We ran a calculation of effective masses (r2SCAN on HSE06's structure, without spin-orbit coupling) on orthorhombic Ti3GeO8 in Immm, orthorhombic and found that its conduction-band density of states effective mass is 1.39 m0, its m*_DOS,h is 1.94 m0, its average effective mass of holes is 1.87 m0, its smallest splitting between the lowest and next conduction bands near the conduction band minimum is 0.46 eV, its effective electron mass mn* in the direction of lowest mass is 0.72 m0 and its heaviest principal electron mass is 5.47 m0. When zinc blende cadmium(II) selenide is calculated with a calculation of effective masses (r2SCAN on HSE06's structure, without spin-orbit coupling), the conduction-band density of states effective mass is 0.10 m0, the m*_DOS,h is 2.14 m0, the average effective mass of holes is 0.78 m0, the effective electron mass mn* in the direction of lowest mass is 0.10 m0, the heaviest principal electron mass is 0.10 m0 and the abs(Ec↑ − Ec↓) is 0.00 eV. In the lab, CdSe (F-43m) shows an electron mass of 0.119 m_e (film, doped, 10.5 nm, 4.2 K, cyclotron resonance). In the lab, CdSe (P63mc) shows a hole mass of 0.6 m_e (density-of-states). We ran a calculation of effective masses (r2SCAN on HSE06's structure, without spin-orbit coupling) on LiTl(CN)4 in P-43m and found that its conduction-band density of states effective mass is 2.47 m0, its m*_DOS,h is 21.16 m0, its average effective mass of holes is 5.74 m0, its smallest splitting between the lowest and next conduction bands near the conduction band minimum is 0.33 eV, its effective electron mass mn* in the direction of lowest mass is 3.09 m0 and its heaviest principal electron mass is 3.09 m0. When zinc blende magnesium telluride is calculated with r2SCAN, the conduction-band density of states effective mass is 0.20 m0, the m*_DOS,h is 3.52 m0, the smallest splitting between the lowest and next conduction bands near the conduction band minimum is 2.76 eV, the effective electron mass mn* in the direction of lowest mass is 0.20 m0, the heaviest principal electron mass is 0.20 m0 and the abs(Ec↑ − Ec↓) is 0.00 eV. We ran a calculation of effective masses (r2SCAN on HSE06's structure, without spin-orbit coupling) on rhombohedral MoCa3O6 in R-3, rhombohedral and found that its conduction-band density of states effective mass is 4.72 m0, its m*_DOS,h is 14.79 m0, its average effective mass of holes is 5.44 m0, its smallest splitting between the lowest and next conduction bands near the conduction band minimum is 0.09 eV, its effective electron mass mn* in the direction of lowest mass is 2.22 m0 and its heaviest principal electron mass is 2.72 m0. We ran a calculation of effective masses (r2SCAN on HSE06's structure, without spin-orbit coupling) on schiavinatoite (NbBO4) and found that its conduction-band density of states effective mass is 7.95 m0, its m*_DOS,h is 3.19 m0, its average effective mass of holes is 2.00 m0, its smallest splitting between the lowest and next conduction bands near the conduction band minimum is 0.67 eV, its effective electron mass mn* in the direction of lowest mass is 4.69 m0 and its heaviest principal electron mass is 4.85 m0. We ran a calculation of effective masses (r2SCAN on HSE06's structure, without spin-orbit coupling) on monoclinic NbTaO4 in P21, monoclinic and found that its conduction-band density of states effective mass is 1.56 m0, its m*_DOS,h is 3.38 m0, its average effective mass of holes is 3.01 m0, its smallest splitting between the lowest and next conduction bands near the conduction band minimum is 0.00 eV, its effective electron mass mn* in the direction of lowest mass is 0.49 m0 and its heaviest principal electron mass is 1.34 m0. We ran r2SCAN+rVV10 on rhombohedral GaIn3O6 in R-3, rhombohedral and found that its conduction-band density of states effective mass is 0.21 m0, its m*_DOS,h is 12.39 m0, its smallest splitting between the lowest and next conduction bands near the conduction band minimum is 3.96 eV, its effective electron mass mn* in the direction of lowest mass is 0.21 m0, its heaviest principal electron mass is 0.23 m0 and its abs(Ec↑ − Ec↓) is 0.00 eV.